crystal; symmetry; case; theory; theoretical largest energy gap near the Fermi level [eV]; theoretical electronic gap between occupied and empty levels [eV]; observed
CaMn2SnO6; R3; In substituting for Sn, 1 in 4; MS-PBEl; 0.686; 0.000; -
Zn2PN3; Cmc21; Hg substituting for Zn, 25% Hg; DD-PBE0; 3.018; 3.018; undoped Zn2PN3 (Cmc21): band gap 3.7 eV (powder, diffuse reflectance)
baddeleyite-type TiO2; P21/c; -; HSEsol; 3.719; 3.719; TiO2 (anatase, I41/amd): band gap 3.2 eV (bulk)
zinc-blende GaAs; F-43m; -; r²SCAN; 0.937; 0.937; band gap 1.42 eV (zincblende, 298 K)